Computed values

RPBE predicts that Pb2ZrRuO6 (P4mm) has a total magnetic moment per atom of 0.19 μB/atom.
Experiment gives GaAs (F-43m) a volume of 22.59 Å³/atom (diffraction). RPBE+D3 predicts that zinc-blende GaAs (F-43m) has a mean atomic volume of 23.4 Å³/atom.
optB88-vdW gives HfPtSiP (P4/nmm) (remark: doubtful: it includes the strain energy of another functional's geometry) an E_f of -0.55 eV atom⁻¹.
DFT (PBE) gives a two-dimensional (2D) nanosheet of ordered HfS0.5SeTe0.5 (with the lattice vectors of Pt2SSe2Te) (remark: doubtful) a work function of 4.85 eV.